Cu2BSe3 (Cmc21, no. 36) by r2SCAN => average volume per atom 18.1 Å³/atom
Mg3Y4Ru2 (P2/m, no. 10) by r2SCAN => a 7.374 Å, b 3.983 Å, unit-cell parameter c 8.167 Å, crystallographic density Dx 4.639 g/cm³, mean nearest-neighbor separation 2.769 Å, angle between the a and c axes of the conventional cell 109.7 °
Fe5Co4Pd (P4/m, no. 83), (110) surface, 9.0 Å thick film by r2SCAN => mean nearest-neighbor separation 2.404 Å, slab thickness between the outermost nuclei 8.272 Å, shortest interatomic distance d_min 2.332 Å
BaMgY2O5 (Immm, no. 71), (100) surface, 7.5 Å thick film by r2SCAN => IP 4.19 eV
Ti2Cr2CN3 (R-3m, no. 166), neutral Cr-site vacancy, 32 atoms/cell by MS-B86bl => density of states N(E) averaged over approximately EF ± 0.4 eV 0.407 states/eV per atom, spin polarization P close to the Fermi level 21.94 %, M_tot per cell 14.47 μ_B, maximum site-projected spin moment 2.400 μ_B
Ca2CdI6 (P-31m) by MACE-MPA-0+D3(BJ) (machine-learned potential) => E_f -1.61 eV atom⁻¹
cubic zirconium(IV) nitride, substitutional Ca on the Zr site, site fraction 1/12 by r2SCAN => a 6.791 Å, average distance from the dopant site to its 8 nearest neighbors 2.450 Å, relative change in volume per atom 0.635 %
La2TiIr4Ge3 (P-4m2, no. 115), neutral interstitial La, 30 atoms/cell by r2SCAN (remark: doubtful: the average over energy may be far from the value at the Fermi level itself, and can even change the other way) => density of states N(E) averaged over approximately EF ± 0.4 eV 0.536 states/eV per atom
Ga2NAs (Pm), neutral Ga vacancy (site 3 of 6), 24-atom cell by HISS => density of states N(E) averaged over approximately EF ± 0.4 eV 0.136 states/eV per atom
orthorhombic silicon diselenide (Ibam, no. 72), substitutional vanadium on the Si site, site fraction 1/12 by rVV10 => M_tot per cell 1 μ_B, maximum site-projected spin moment 0.971 μ_B
CoCu4Al5 (C2/m, no. 12), (100) surface, 15.0 Å thick film by PBEsol => work function φ 4.22 eV
Na2ZnGeO4 (Pc, no. 7), substitutional N on the O site (site 1 of 4), site fraction 1/16 by PBEsol => M_tot per cell 1 μ_B, maximum site-projected spin moment 0.600 μ_B
Cu2O3 (dicopper trioxide) (Fdd2, no. 43) by r2SCAN => theoretical Eg (direct) 0.422 eV
Sr2SnO4 (strontium orthostannate) (Cmce, no. 64), substitutional P on the Sn site, 25% P substitution by r2SCAN => a 5.643 Å, b 12.57 Å, unit-cell parameter c 5.685 Å, average distance from the dopant site to its 6 nearest neighbors 1.780 Å, relative change in volume per atom -3.123 %
RuPtZnAl (F-43m, no. 216) by PBEsol+DMFT => maximum PM-phase persistent d-shell moment 0.079 μ_B, largest instantaneous d-shell magnetic moment 1.361 μ_B, ratio of the quasiparticle effective mass to the band mass 1.128
IrGe2 (Fm-3m), (110) surface, 4.2 Å film by r2SCAN => density of states N(E) averaged over approximately EF ± 0.2 eV 0.455 states/eV per atom
H4MnAs3NS6 (R3, no. 146), substitutional O on the N site, site fraction 1/4 by PBE0 (remark: doubtful: the k-mesh, or the interpolation on it, may be too coarse) => theoretical widest gap in the density of states around EF 2.383 eV; vs experiment: undoped H4MnAs3NS6 (R3): band gap 2.08 eV (optical absorption edge)
HfPt2Cu, film, in (100) orientation,, thickness ≈ 8 Å, indexed as {110} in the underlying tetragonal cell, Ag substituted for the outermost Cu by PBEsol => theoretical energy band gap 0.00 eV
Nb5IrRh4 (P4/mmm, no. 123) by GAM (remark: doubtful: it includes the strain energy of another functional's geometry) => E_f -0.38 eV atom⁻¹
Ti5TaN6 (C2/m), (010) surface, 4.5 Å film by PBEsol => surface energy σ 2.93 J m⁻²
TaRh5Ga4 (P4/mmm), (110) surface, 6.2 Å film by PBEsol (remark: doubtful) => density of states N(E) averaged over approximately EF ± 0.2 eV 0.682 states/eV per atom
SrMnRhGe2 (I-4m2, no. 119) by HSE06 => theoretical energy band gap 0.00 eV
Rb2KTcO4 (I-4, no. 82) by SevenNet-l3i5 (machine-learned potential) => K0 25 GPa
Nb4Mn3Fe (Pmmm, no. 47), neutral Mn-site vacancy (site 1 of 2), 32 atoms/cell by r2SCAN => average nearest-neighbor outward relaxation at the defect site -0.048 Å, maximum host-atom displacement Δr_max 0.052 Å
BaSrNiF6 (P3m1, no. 156) by LDA+U (remark: doubtful) => effective mass of electrons 4.59 mₑ
SrCaB4C4 (I422, no. 97) by HSE06 => E_f -0.34 eV atom⁻¹
TiSiGe (Fdd2), (010) surface, 4.3 Å film by LDA => theoretical energy band gap 0.00 eV
PtGaGe (F-43m, no. 216), substitutional Cu on the Pt site, site fraction 1/8 by r2SCAN+SOC => density of states N(E) averaged over approximately EF ± 0.4 eV 0.273 states/eV per atom
PdPt3Ni6 (Pm, no. 6) by HSE06 (remark: doubtful: it includes the strain energy of another functional's geometry) => E_f -0.29 eV atom⁻¹
La8Ag2Al (C2/m, no. 12) by r2SCAN+SOC (remark: doubtful: it includes the strain energy of another functional's geometry) => E_f -0.18 eV atom⁻¹
V4AgS8 (I-4m2, no. 119), (001) surface, 4.8 Å thick film by HSE06 (remark: doubtful) => IP 5.96 eV
Sr2RhCuO6, (100) film, about 10 Å thick, with C for the outermost O by PBEsol => theoretical energy band gap 0.00 eV